GaBP2 (space group P3m1), -0.8% biaxial strain in the (0001) plane
functional: GLLB-SC
CBM effective mass: 0.31 m_0

PdAuSn8 (space group C222, orthorhombic), uniaxial strain ε = -3% along [010]
functional: DFT (LDA)
first-shell Pd bond distance (max.): 2.777 Å
mean transverse strain ε_trans: 0.990 %

AlBNAs (space group P-6m2, hexagonal)
functional: r2SCAN+D3(BJ)-ATM
remark: doubtful: it relaxed to a cell whose proportions differ from the given one's by over 8%
enthalpy of formation: -0.31 eV atom⁻¹

W3Ti2Si4 (space group C2/m, monoclinic)
functional: TPSS
DOS near E_F (about ±0.2 eV): 0.538 states/eV per atom

TlTaO4 (space group Cmc21, orthorhombic)
functional: HSE06@PBE
calculated VBM–CBM gap: 1.88 eV

SnCdS2 (space group P4/mmm, tetragonal)
functional: MS2
remark: doubtful
average band velocity magnitude at E_F: 6.638 10⁵ m/s

CdHg2Zn3Te6 (space group Cm, monoclinic)
functional: PBE+D3
cell volume per atom: 31.9 Å3/atom

chalcopyrite CuGaSe2
functional: DFT (PBE)
calculated VBM–CBM gap: 0.27 eV
experiment: band gap 1.68 eV (bulk)

NbW3S7Se (space group P3m1, trigonal), uniaxial strain ε = +1.6% along [11-20]
functional: DFT (LDA)
DOS near E_F (about ±0.4 eV): 0.204 states/eV per atom

SnSi7C8 (space group Pm, monoclinic), +4.5% shear, axes [010] and [100]
functional: DFT (PBEsol)
CBM effective mass: 0.35 m_0

Ni4SiGe3 (space group Pm), -0.8% biaxial strain in the (100) plane
functional: DFT (r2SCAN)
cell volume per atom: 12.8 Å3/atom

SiGeO4 (space group I41md), -2% uniaxial strain along [001]
functional: HSE06@PBE
calculated lowest direct band-gap energy E_dir: 5.265 eV

GaAlP2 (space group P-4m2), +0.8% uniaxial strain along [100]
functional: r2SCAN+D3(BJ)
E_strained − E_unstrained: 0.554 meV/atom
applied uniaxial stress (σ > 0 for tension): 1.125 GPa

InB4As5 (space group R3m, rhombohedral)
functional: DFT (PBE)
remark: doubtful: it includes the strain energy of another functional's geometry
enthalpy of formation: 0.10 eV atom⁻¹

Co2ZnNb2O8 (space group C2/c, monoclinic)
functional: DFT (r2SCAN)
maximum spin magnetic moment on a single atom: 2.620 μB

In4AsP3 (space group P-43m, cubic)
functional: DFT (PBE)
bulk modulus: 57 GPa

In4Ga4SSe7 (space group P3m1, trigonal), at a pressure of 2 GPa
functional: DFT (LDA)
CBM effective mass: 0.08 m_0

FeIr2Ni (space group P-6m2, hexagonal)
functional: SevenNet-l3i5 (machine-learned potential)
bulk modulus: 326 GPa

alpha-GeSe, uniaxial strain ε = -1.5% along [001]
functional: rev-vdW-DF2
CBM effective mass: 0.23 m_0

B2 IrAl (space group Pm-3m, cubic)
functional: MACE-MPA-0 (machine-learned potential)
enthalpy of formation: -0.96 eV atom⁻¹
experiment: formation enthalpy -185 kJ/mol, or -0.961 eV per atom (give or take 0.018, by direct synthesis calorimetry)

Cs2SiS4 (space group C2/m)
functional: DFT (PBEsol)
remark: doubtful
harmonic average of the effective mass of holes over crystal directions: 1.377 m_0

SrPbRu2O6 (space group Pmn21, orthorhombic)
functional: DFT (PBE)
cell volume per atom: 12.5 Å3/atom

CaCdAsBr (space group Pmm2), at 1 GPa
functional: DFT (LDA)
calculated lowest direct band-gap energy E_dir: 1.357 eV

W2S3Se, sheet, +1.5% biaxial strain in its plane
functional: DFT (PBEsol)
E_strained − E_unstrained: 6.645 meV/atom
average in-plane stress (tensile positive): 2.505 N/m